Computed values

rocksalt magnesium oxide, +0.8% isotropic strain within the (111) plane by PET-OMat-S (machine-learned potential) → volume 9.8 Å³ per atom; vs measured: unstrained MgO (Fm-3m): volume 9.34 Å³/atom (diffraction)
tetradymite-type Sb2SeTe2 in R-3m, +0.8% isotropic strain within the (0001) plane by PET-OMAD-S+D3(BJ) (machine-learned potential) → energy relative to the unstrained cell 0.481 meV/atom, mean in-plane stress, positive in tension 0.338 GPa
HfSn2GeO8 in Cmm2, +1.5% uniaxial strain parallel to [100] by LDA → electron effective mass 0.28 electron masses
Ga6SbPS4 in C2/m by PBE+D3(BJ) (remark: doubtful: it includes the strain energy of another functional's geometry) → formation energy -0.41 eV per atom
alpha-SnO in P4/nmm, started as Cmce by PBE+D3(BJ) → density of states within about 0.4 eV of the Fermi level 0.043 states/eV per atom, shear modulus (Hill average) 25.84 GPa, Young's modulus (Hill average) 64.11 GPa, elastic constant C11 92.74 GPa, elastic constant C12 82.16 GPa, elastic constant C13 13.63 GPa
CuAu-ordered In0.5Ga0.5Sb by PBE+SOC → computed band gap 0.00 eV; vs measured: In0.5Ga0.5Sb (alloy, F-43m): band gap 0.34 eV
TiReS2Se2 in Pm, -1% biaxial strain in the (001) plane by PBE+D3(BJ) → lattice constant a 5.771 Å, lattice constant b 3.143 Å, lattice constant c 12.31 Å, density 6.785 g/cm³, mean distance to the nearest neighbour 2.427 Å, shortest distance from Ti to its first shell of neighbours 2.372 Å
RbI in Fm-3m, on the lattice of RbBr by PBE → static dielectric constant 4.4; vs measured: unstrained RbI (Fm-3m): static permittivity 4.94 (298 K, at 5 kHz)
ordered Ta0.4Nb0.6N in P-6m2 by PBE → bulk modulus 323 GPa
MnAg2Sn in Fm-3m, lattice parameters set to MnRh2Sn values by PBE → largest spin moment on one atom 3.658 μB
Co2Ag in I4/mmm, -3.6% isotropic strain within the (001) plane by PBEsol → density of states within about 0.2 eV of the Fermi level 0.863 states/eV per atom, mean Fermi velocity 3.626 10⁵ m/s, spin polarisation near the Fermi level -61.35 %, largest spin moment on one atom 1.568 μB, energy relative to the unstrained cell 18.02 meV/atom, mean in-plane stress, positive in tension -7.130 GPa
Pb3ZrTi2O9 in Pm, [100], [010] shear strain component = +4.5% by r²SCAN (remark: doubtful) → hole mass (harmonic mean over directions) 0.567 m_e
Ce2ZrO6 in P-3m1 by SevenNet-l3i5 (machine-learned potential) → formation energy -3.38 eV per atom
Ge2N2O in Cmc2_1, +2.4% uniaxial strain parallel to [001] by PBE → computed band gap 2.42 eV
La2Ge in P6_3/mmc by PET-OMat-S (machine-learned potential) → shear modulus (Hill average) 18.13 GPa, Young's modulus (Hill average) 48.49 GPa, elastic constant C11 70.54 GPa, elastic constant C12 51.64 GPa, elastic constant C13 29.87 GPa, elastic constant C33 83.56 GPa
Li3SbNi2O6 in C2/c, +0.75% isotropic strain within the (100) plane by PBE → magnetic moment 0.33 μB per atom
Mg2ZnO3 in P-3m1, -1.2% uniaxial strain parallel to [0001] by BLYP → volume 10.1 Å³ per atom
Al3B5As8 in Pmm2 by optB88-vdW → electron effective mass 0.27 electron masses
KBiGe2P4 in I-4 by PBE (remark: doubtful: the gap is so narrow that the bands may be inverted) → hole mass (harmonic mean over directions) 0.599 m_e
ordered Cd0.5Zn0.5Te in P-4m2, -1% uniaxial strain parallel to [100] by HSE06@PBE → computed smallest direct gap 1.661 eV
β-silicon nitride, +1.2% isotropic strain within the (0001) plane by non-SCC DFTB (tight binding) (remark: without LO-TO splitting) → highest zone-center phonon 1100 cm⁻¹; vs measured: unstrained Si3N4 (P63/m): highest zone-centre phonon 1047 cm⁻¹ (Raman)
LiSb3O8 in P2_1/c, pressurized to 9 GPa by r2SCANh → computed smallest direct gap 3.032 eV
AuNbP2 in R-3m, on the lattice of AgNbP2 by PBEsol → mean distance to the nearest neighbour 2.596 Å, mean distance from the Au site to its 12 nearest neighbours 2.946 Å
GaAlAs2 in P3m1 by PBEsol → bulk modulus 71 GPa
lead iodide, 2D sheet by revPBE → mean in-plane Young's modulus of the sheet 13.53 N/m
ordered Sn0.7Si0.3 in Imm2, +1% isotropic strain within the (001) plane by PBEsol → density of states within about 0.2 eV of the Fermi level 0.508 states/eV per atom, energy relative to the unstrained cell 0.827 meV/atom, mean in-plane stress, positive in tension 0.543 GPa
In3GaAl4O12 in R3 by r²SCAN → hole mass (harmonic mean over directions) 2.708 m_e
AgCuAl2 in P4mm, lattice parameters set to AgCuIn2 values by PBE+SOC (remark: doubtful) → mean Fermi velocity 9.183 10⁵ m/s
delta-gallium selenide, -0.5% uniaxial strain parallel to [11-20] by r2SCAN+D3(BJ) (remark: doubtful) → electron effective mass 0.14 electron masses; vs measured: unstrained GaSe (phase not stated): electron mass 0.17 m_e (in the basal plane, direct-gap conduction band minimum)
ordered In0.25Ga0.75Se in P3m1 by PET-OMAD-S+D3(BJ) (machine-learned potential) → bulk modulus 37 GPa
ordered Sn0.5Si0.5O2 in Cmmm by PET-OMat-S (machine-learned potential) (remark: without LO-TO splitting) → highest zone-center phonon 795 cm⁻¹
Be2Ge in Fm-3m by PBE → density of states within about 0.2 eV of the Fermi level 0.097 states/eV per atom